Simulation summary

[PET-OMat-S (machine-learned potential)] RbBrF6 in R-3m, -1.5% biaxial strain in the (10-10) plane: lowest optical phonon at the zone centre (negative if imaginary) = -36.09 cm⁻¹
[r2SCAN] cubic intermetallic V₃Rh in Pm3̄n, #223: electron-phonon coupling constant λ = 0.263, electrons' mean free path at 300 K = 6.754 nm
[HSE06] tetragonal niobium cobalt nickel silicide NbCoNiSi₂ in I4̄m2, #119 (remark: doubtful; without LO-TO splitting): highest zone-center phonon frequency = 550 cm-1
[HSE06] In3GaP3As in Pm, -2.25% biaxial strain in the (001) plane, other dimensions held: calculated smallest direct gap = 1.395 eV, energy relative to the unstrained cell = 13.80 meV/atom, mean in-plane stress, positive in tension = -4.127 GPa
[PBEsol] orthorhombic strontium magnesium selenide SrMg₂Se₃ in Immm, #71 (remark: without LO-TO splitting): highest zone-center phonon frequency = 247 cm-1
[GW (G0W0@r2SCAN)] hexagonal sodium zinc phosphide NaZnP in P6₃/mmc, #194: calculated smallest direct gap = 2.165 eV
[PBEsol] Eu4Pt in P2/m: lowest optical phonon at the zone centre (negative if imaginary) = 36.88 cm⁻¹
[PBEsol] rhombohedral intermetallic VMo₆ in R3̄m, #166: phonon-limited resistivity at 300 K = 5.6 μΩ cm
[HSE06] Cs2NaRhCl6 in P-3m1: calculated band gap = 3.53 eV
[HSE06] C-type Y₂O₃ (remark: without LO-TO splitting): highest zone-center phonon frequency = 596 cm-1; vs experiment: highest zone-centre phonon 592 cm⁻¹ (powder, Raman)
[MACE-MPA-0 (machine-learned potential)] tetragonal intermetallic NbRuAl₂ in P4/mmm, #123: bulk modulus = 163 GPa
[HSE06] trigonal SiC in P3m1, #156: lowest optical phonon at the zone centre (negative if imaginary) = 171.2 cm⁻¹
[r2SCAN+rVV10+SOC] rhombohedral niobium zirconium carbide Nb₂Zr₂C₃ in R3m, #160: volume = 13.5 Å³/atom
[PBEsol] orthorhombic ordered K₂Si₀.₅Ge₀.₅As₂ in I222, #23: lowest optical phonon at the zone centre (negative if imaginary) = 62.32 cm⁻¹
[TM] rhombohedral intermetallic Fe₂Ni₂Tl in R3̄m, #166: net magnetic moment = 1.25 μB/atom
[rVV10] rhombohedral zirconium selenide ZrSe₂ in R3̄m, #166, cell parameters taken from ZrS₂: density of states within about 0.2 eV of the Fermi level = 0.139 states/eV per atom
[SCAN+rVV10] monoclinic intermetallic WNb in P2₁/m, #11: density of states within about 0.2 eV of the Fermi level = 0.629 states/eV per atom, mean Fermi velocity = 6.484 10⁵ m/s
[MS0] orthorhombic intermetallic Ca₂Au₃Ga in Pmm2, #25 (remark: doubtful: it relaxed to a cell whose proportions differ from the given one's by over 8%): formation energy = -0.77 eV/atom
[r2SCAN] trigonal scandium copper gallium oxide ScCu₂GaO₄ in P3̄m1, #164, (0001) plane strained biaxially by +2.25%, remaining dimensions unchanged: calculated band gap = 1.15 eV
[MACE-MPA-0 (machine-learned potential)] rhombohedral beryllium mercury zinc sulfide BeHgZn₂S₄ in R3m, #160 (remark: without LO-TO splitting): highest zone-center phonon frequency = 541 cm-1
[PBEsol] tetragonal LuPO₄ in P4/nbm, #125: static dielectric constant = 11.8
[AM05] Nb4TaMo in P-3m1: calculated band gap = 0.00 eV
[r2SCAN] Cu2ZnI3Cl in Cm: mean distance from I to its 3 nearest neighbours = 2.608 Å, mean distance from Cl to its 3 nearest neighbours = 2.364 Å
[optB88-vdW] trigonal intermetallic IrPt₂ in P3̄m1, #164: resistivity times mean free path, ρλ (in the basal plane) = 4.422 10⁻¹⁶ Ω m², resistivity times mean free path, ρλ (along c) = 4.478 10⁻¹⁶ Ω m²
[HSE06] orthorhombic Ca₃SiO in Imma, #74, under uniaxial strain of -1.2% in the [010] direction: calculated band gap = 0.48 eV; vs experiment: unstrained Ca3SiO (Imma): band gap 0.87 eV (powder, diffuse reflectance)
[SevenNet-l3i5 (machine-learned potential)] monoclinic KRbAuBr₃F in Pm, #6 (remark: without LO-TO splitting): highest zone-center phonon frequency = 221 cm-1
[r2SCAN] LiNbRhGa in F-43m: formation energy = -0.59 eV/atom
[r2SCAN] tetragonal YIr₂GeP in I4mm, #107: calculated band gap = 0.00 eV
[PBEsol] trigonal ordered CdBeS₀.₅Se₁.₅ in P3m1, #156: bulk modulus = 63 GPa
[r2SCAN+rVV10] cubic gold silicide Au₂Si in Fm3̄m, #225 (remark: doubtful: it includes the strain energy of another functional's geometry): formation energy = 0.05 eV/atom
[PBEsol] tetragonal intermetallic LaTi₂Zn in P4mm, #99 (remark: without LO-TO splitting): highest zone-center phonon frequency = 264 cm-1
[r2SCAN] tetragonal intermetallic LiZrBi in P4/nmm, #129: lowest optical phonon at the zone centre (negative if imaginary) = 68.86 cm⁻¹